Calculated properties

## Pt5Ag [P4/mmm]
r2SCAN results
density: 19.24 g/cm³
energy above competing phases: 32 meV/atom
cohesive energy: 5.21 eV/atom
states at Fermi level: 1.36 per eV per atom

## shirokshinite (KNaMg₂Si₄O₁₀F₂)
r2SCAN results
remark: without LO-TO splitting
highest zone-center phonon frequency: 1148 cm-1

## cubic KOsO₃ [Pm3̄m]
r2SCAN results
volume: 11.8 Å³/atom

## monoclinic Ti₈ON₃ [C2/m]
isotropic Eliashberg theory in r2SCAN results
superconducting temperature by isotropic Eliashberg theory: 9.2 K

## Ruddlesden-Popper Ca₄Ti₃O₁₀
Boltzmann equation in r2SCAN results
share of the lattice thermal conductivity that is tunnelling between modes at 300 K by the Boltzmann equation in r2SCAN: 53.21 %
mean width of the phonons, as a share of their frequency, in r2SCAN at 300 K: 4.7 %

## cubic NaScRh₂ [Fm3̄m]
r2SCAN results
formation energy: -0.27 eV/atom

## tetragonal SiS₂
strained cells' stresses (r2SCAN) results
longitudinal modulus, as AMSET was given it: 59 GPa

## tetragonal TaNi₆In [P4/mmm]
the Boltzmann equation for a metal (on r2SCAN's electron-phonon coupling, with PBEsol's spin-orbit correction) results
mean free path of electrons at 300 K in r2SCAN, with any correction for spin-orbit coupling: 33.8 nm
phonon-limited resistivity at 300 K in r2SCAN, with any correction for spin-orbit coupling: 14.47 μΩ cm
resistivity at 300 K of a square wire 8 nm wide in r2SCAN, with any correction for spin-orbit coupling: 54.7 μΩ cm
Drude lifetime of the electrons at 300 K: 66.5 fs
ratio of the highest to the lowest resistivity by direction in r2SCAN, with any correction for spin-orbit coupling: 1.18
phonon-limited resistivity at 300 K along the best direction in r2SCAN, with any correction for spin-orbit coupling: 13.73 μΩ cm

## tetragonal Sc₂AgSi₂ [P4/mbm], (100) surface plane
PBEsol results
work function: 3.36 eV

## orthorhombic Ca₃MgSe₄ [Cmmm], temperature: 300
Boltzmann equation in the hybrid HSE06 results
mean lattice thermal conductivity at 300 K by the Boltzmann equation in HSE06: 4.93 W/(m K)
lattice thermal conductivity in its worst direction at 300 K by the Boltzmann equation in HSE06: 4.52 W/(m K)
ratio of the best direction's lattice thermal conductivity to the worst's at 300 K by the Boltzmann equation in HSE06: 1.15
mean width of the phonons, as a share of their frequency, at 300 K by the Boltzmann equation in HSE06: 2.80 %
share of the lattice thermal conductivity that is tunnelling between modes at 300 K by the Boltzmann equation in HSE06: 6.00 %

## monoclinic Ti₄CO₅ [C2/m]
r2SCAN results
width of the hyperbolic range of photon energy: 0.16 eV
chroma C*: 8
lightness L*: 49
redness a*: 8
yellowness b*: -3
least plasma energy over polarisations: 1.42 eV

## rhombohedral Ca₃Al₂O₆ [R3]
r2SCAN results
net magnetic moment: 0.00 μB/atom

## monoclinic Sc₃NiSi₃ [C2/m]
r2SCAN with the coupling to phonons results
Sommerfeld coefficient γ in r2SCAN, with any correction for spin-orbit coupling: 9.96 mJ/(mol K²)

## CaPtTeO6 [P312], temperature: 300
HSE06 results
lattice thermal conductivity along c at 300 K by the Boltzmann equation in HSE06: 5.11 W/(m K)

## orthorhombic Rb₂PbO₃ [Cmc2₁]
r2SCANh results
volume: 20.2 Å³/atom
lab value: volume = 20.34 Å³/atom (diffraction)

## monoclinic In₂Se₃ [Cc]
AMSET without the carriers' screening of phonons (r2SCAN's bands fitted to HSE06's, with spin-orbit coupling) results
share of polar phonons in the pure crystal's scattering of holes at 600 K: 90 %
ratio of the best axis's peak power factor with holes at 600 K by AMSET to the worst axis's at that doping: 6.3
peak power factor with holes at 600 K by AMSET along the best axis: 6.9 μW/(cm K²)
conductivity with 10¹⁹ holes per cm³ at 600 K by AMSET: 9 S/cm
mobility with 10¹⁹ holes per cm³ at 600 K by AMSET: 6 cm²/(V s)

## alpha-Fe₂O₃ [R3̄c], temperature: 300
r2SCAN+U results
share of the heat-carrying phonons' scattering that is by four-phonon collisions at 300 K by the Boltzmann equation in r2SCAN+U: 5.2 %
free path beyond which half of the heat is carried at 300 K by the Boltzmann equation in r2SCAN+U: 59.6 nm

## orthorhombic Ba₂InGaO₅ [Imma]
a fit to the RPA's screening (on r2SCAN's bands) results
inverse range of the screening: 1.37 Å⁻¹

## Ga2CS [I-42d]
r2SCAN results
lattice thermal conductivity in its best direction at 300 K by the Boltzmann equation in r2SCAN: 29.24 W/(m K)

## rhombohedral Y₃Rh₄Hg [R3̄m], (112̄0) surface plane
PBEsol results
work function: 3.78 eV

## hexagonal ZrAuCd [P6₃/mmc]
phonons alone in r2SCAN, at 300 K results
mean free path of electrons at 300 K in r2SCAN: 5.3 nm

## Ca2(O2)F2 [C2/m], temperature: 300
Boltzmann equation in PET-MAD, on a structure that the potential relaxed and DFT didn't results
mean lattice thermal conductivity at 300 K by the Boltzmann equation in a learned potential: 8.47 W/(m K)
lattice thermal conductivity in its best direction at 300 K by the Boltzmann equation in a learned potential: 9.60 W/(m K)
lattice thermal conductivity in its worst direction at 300 K by the Boltzmann equation in a learned potential: 7.09 W/(m K)
ratio of the best direction's lattice thermal conductivity to the worst's at 300 K by the Boltzmann equation in a learned potential: 1.35
mean lattice thermal conductivity with one isotope of each element at 300 K by the Boltzmann equation in a learned potential: 8.53 W/(m K)
mean width of the phonons, as a share of their frequency, at 300 K by the Boltzmann equation in a learned potential: 2.17 %

## NaGaO2 [Pna21]
DD-RSH-CAM with spin-orbit coupling results
calculated band gap: 6.95 eV

## orthorhombic Ta₂Au [Fmmm]
r2SCAN results
shear modulus: 61 GPa
Young's modulus: 167 GPa

## rhombohedral HgTl₆ [R3̄]
r2SCAN results
calculated band gap: 0.00 eV

## La2Sn3Bi3 [Pmmm]
r2SCAN+rVV10 results
ratio of the second-greatest to the greatest of the three principal plasma energies: 0.92
share of sunlight that a flat surface absorbs: 27 %
transmittance of daylight through a film 200 nm thick: 0.00 %
plasmonic quality −ε1/ε2 at 555 nm: 0.59
reflectance at 555 nm: 67 %
contrast of the reflectance between polarisations at 555 nm: 3 points

## hexagonal Th₅CoSb₃ [P6₃/mcm]
r2SCAN+rVV10 results
remark: the magnetic order is undecided
largest atomic moment: 0.71 μB
magnetisation: 0.00 T
size of the spin polarisation at Fermi level: 0.00 %
lead of parallel spins over the best other order: -3 meV per magnetic atom

## orthorhombic InSnSb [Imm2]
r2SCAN+rVV10 results
density: 7.23 g/cm³
energy above competing phases: 137 meV/atom
cohesive energy: 2.94 eV/atom
states at Fermi level: 0.40 per eV per atom

## rhombohedral CdInPSe [R3m], temperature: 300, grain: 50
Boltzmann equation in r2SCAN results
mean lattice thermal conductivity at 300 K by the Boltzmann equation in r2SCAN: 10.68 W/(m K)
lattice thermal conductivity in its worst direction at 300 K by the Boltzmann equation in r2SCAN: 9.89 W/(m K)
ratio of the best direction's lattice thermal conductivity to the worst's at 300 K by the Boltzmann equation in r2SCAN: 1.12
mean width of the phonons, as a share of their frequency, at 300 K by the Boltzmann equation in r2SCAN: 1.43 %
share of the lattice thermal conductivity that is tunnelling between modes at 300 K by the Boltzmann equation in r2SCAN: 0.47 %
mean lattice thermal conductivity in grains of 50 nm at 300 K by the Boltzmann equation in r2SCAN: 3.52 W/(m K)

## hexagonal SrGa₁₂O₁₉ [P6₃mc]
HSE06 results
calculated least direct gap: 4.02 eV
density: 6.13 g/cm³
energy above competing phases: 15 meV/atom

## orthorhombic LaPd₂Si [Pnma]
r2SCAN, with independent particles results
film's extinction coefficient k at 193 nm: 1.95
film's refractive index n at 193 nm: 1.60
thickness for an optical density of 3 at 193 nm: 56 nm

## zircon (ZrSiO₄), (100) surface plane
r2SCAN+rVV10 results
surface energy: 1.29 J/m2